Q: What does GGA-PBEsol give for IrPt (P4/nmm, #129)?
A: The B0 is 330 GPa.
In the lab, Ir0.5Pt0.5 (fcc solid solution, Fm-3m) shows a bulk modulus of 321 GPa (300 K, synchrotron XRD in diamond anvil cell).

Task: estimate the DFT-LDA result for La2YGa (P4/mmm) (remark: doubtful).
Answer: electronic density of states near the Fermi level (within about 0.2 eV) 1.138 states/eV per atom

Q: What does r²SCAN give for ordered PbHf0.5Ti0.5O3 (R3, #146)?
A: The heat of formation is -2.62 eV/atom.

Task: estimate the MACE-MPA-0+D3(BJ) (machine-learned potential) result for ZnIn2GeN4 (I-42m, #121).
Answer: cell volume per atom 13.4 Å³/atom